Simulation summary

DFT (r2SCAN) predicts that Lu3Mn3Ga2Si in P-62m, No. 189 has an elastic shear modulus of 61 GPa and a Young's modulus of 147 GPa.
DFT (r2SCAN) predicts that TiFeNi6 in P4/mmm has a ρ_calc of 8.50 g cm⁻³, a decomposition energy (negative if stable) of 36 meV/atom, a cohesion energy of 4.92 eV atom⁻¹ and a density of states at the Fermi energy of 0.59 per eV per atom.
hybrid DFT (HSE06) predicts that LiGaGeO4 in Imma, No. 74 has a V/N of 9.8 Å3/atom. As measured, LiGaGeO4 (R-3) has a volume of 12.41 Å³/atom (diffraction).
HSE06, on the structure from r2SCAN+U+rVV10, of the electrons alone, at long wavelengths predicts that Mn3WO6 in R-3 has a birefringence magnitude of 0.023 and a refractive index n of 2.186.
DFT (r2SCAN) predicts that a (121)-oriented HfTiIr surface in Imma, No. 74 has a work function Φ of 3.83 eV.
DFT (r2SCAN) gives MnAuSn in F-43m, No. 216 a V/N of 21.3 Å3/atom.
r2SCAN+rVV10 gives a (11-20)-oriented HgCd4Te5 surface in R3m, No. 160 an E_surf of 0.35 J/m^2.
r2SCAN+rVV10 predicts that the (111) surface of BaCd in Cmcm has an E_surf of 0.54 J/m^2.
DFT (r2SCAN) predicts that Y4GaGe3 in Pmm2 has a ρ_calc of 5.81 g cm⁻³, a decomposition energy (negative if stable) of 10 meV/atom, a cohesion energy of 4.81 eV atom⁻¹ and a density of states at the Fermi energy of 0.52 per eV per atom.
DD-r2SCANH with spin-orbit coupling predicts that AgGaTe2 in I-42d, No. 122 has a computed band-gap energy of 1.04 eV. Experiment gives it a band gap of 1.32 eV (chalcopyrite, 300 K).
Boltzmann equation in r2SCAN predicts that Cu2MgSiSe3S in Cm, No. 8 has a proportion of κL due to wave-like phonon tunnelling at room temperature (Boltzmann equation, r2SCAN) of 2.28 %, a κL,max/κL,min at room temperature (r2SCAN, BTE) of 1.14, a minimum over directions of the lattice thermal conductivity κl at room temperature from r2SCAN Boltzmann transport of 4.34 W/(m K), a ⟨Γ/ω⟩ (phonon BTE, r2SCAN, 300 K) of 2.53 % and a Tr(κL)/3 (r2SCAN, T = 300 K) of 4.6 W/(m K).
r2SCAN+U gives the (10-1) surface of Ni2V2O7 in P21/c an E_surf of 0.75 J/m^2.
DFT (r2SCAN) gives Cs2MnF5 in P4/mmm, No. 123 a largest atom-resolved magnetic moment of 3.23 μB, a magnetisation μ0M of 0.00 T and a ferromagnetic stabilization energy relative to the lowest competing magnetic order of -51 meV per magnetic atom.
r2SCAN+rVV10 gives SrNiTeO6 in P312, No. 149 a bulk modulus K of 116 GPa.
DFT (r2SCAN) predicts that CdAl4Sb4S in R3m, No. 160 has a heat of formation of -0.39 eV atom⁻¹.
r2SCAN+rVV10 gives a (10-2)-oriented Mg2CdZn2Te5 surface in C2, No. 5 an E_surf of 0.43 J/m^2.
anisotropic Eliashberg theory in r2SCAN predicts that Sc6As5Se in C2/m, No. 12 has a r2SCAN superconducting critical temperature from the anisotropic Eliashberg equations of 0.0 K.
Boltzmann equation in r2SCAN+rVV10, with Cd's mass set to 200.6 predicts that CdIn2S4 in Fd-3m (temperature: 300, mass of: Cd, mass: 200.6) has a coherence fraction κC/(κP + κC) at room temperature from r2SCAN BTE calculations with one element's mass modified of 6.67 %, a r2SCAN BTE 4ph share of heat-carrying phonon scattering at room temperature with mass substitution on one element of 9.1 %, a phonon mean free path at 50% cumulative lattice thermal conductivity at room temperature (BTE, r2SCAN, one element's mass changed) of 124.9 nm, a lattice thermal conductivity along the a axis at room temperature from the Boltzmann transport equation in r2SCAN with the atomic mass of one element changed of 5.07 W/(m K), a r2SCAN lattice thermal conductivity κ_lat in the b direction at room temperature from the Boltzmann transport equation with one element's mass altered of 5.07 W/(m K) and a κph ∥ c (300 K, phonon BTE, DFT-r2SCAN, modified mass for one element) of 5.07 W/(m K).
DFT (r2SCAN) predicts that the (101) surface of Nb4V2Si5 in Ibam has an E_surf of 2.31 J/m^2.
DFT (r2SCAN) gives a (001)-oriented LaPd8Cu4 surface in I4/mmm, No. 139 an E_surf of 1.60 J/m^2.
DFT (r2SCAN) gives Hf2TaB6 in P6/mmm, No. 191 a bulk modulus K of 275 GPa.
Boltzmann equation in r2SCAN predicts that SrY2O4 in Pnma has a proportion of κL due to wave-like phonon tunnelling at room temperature (Boltzmann equation, r2SCAN) of 10.72 %, a κL,max/κL,min at room temperature (r2SCAN, BTE) of 2.43, a minimum over directions of the lattice thermal conductivity κl at room temperature from r2SCAN Boltzmann transport of 2.92 W/(m K), a ⟨Γ/ω⟩ (phonon BTE, r2SCAN, 300 K) of 2.41 %, a r2SCAN BTE lattice thermal conductivity at room temperature, averaged over x, y and z of 4.38 W/(m K) and an isotropically averaged lattice contribution to the thermal conductivity for a crystallite size of 20 nm at room temperature (DFT, r2SCAN) of 2.43 W/(m K). Measurements on it find a thermal conductivity of 7.6 W/(m K) (polycrystal, 300 K, 98.8% dense, laser flash).
r2SCAN+U gives LiNbO3-type ZnTiO3 in R3c, No. 161 a V/N of 10.3 Å3/atom.
DFT (r2SCAN) gives a (31-1)-oriented Zr2V2C3 surface in C2/m, No. 12 a work function Φ of 3.84 eV.
hybrid DFT (HSE06) predicts that Y3ScO6 in Ia-3, No. 206 has a computed band-gap energy of 5.37 eV.
DFT (r2SCAN) predicts that La5Ge5Si2 in Cmcm has a net spin moment of 0.00 μ_B/atom.
evGW0 gives Hf(CN2)2 in Pbcn, No. 60 a computed band-gap energy of 4.93 eV.
at 0 K, r2SCAN gives CdAlSbTe in Pca21, No. 29 a maximum rij^S of 4.36 pm/V, a maximum clamped electro-optic figure of merit n³r of 113.2 pm/V and a maximum clamped n³r/ε (ε along the applied field) of 9.98 pm/V.
r2SCAN+rVV10 gives HfTeSe in P3m1, No. 156 a bulk modulus K of 31 GPa.
DFT (r2SCAN) gives Cu2CdSiS4 in I-42m a heat of formation of -0.65 eV atom⁻¹.
PBEsol+U gives VO2(M1) in P21/c a high-frequency dielectric constant of 11.05, a frequency of the lowest Γ-point optical mode of -85 cm-1 and a highest Γ-point phonon frequency including LO–TO splitting of 801 cm-1. As measured, VO2 (P21/c) has an electronic permittivity of 9.7.
PBEsol, with HSE06's band energies gives MgP4 in P21/c, No. 14 an ambipolar carrier mobility of 143 cm² V⁻¹ s⁻¹.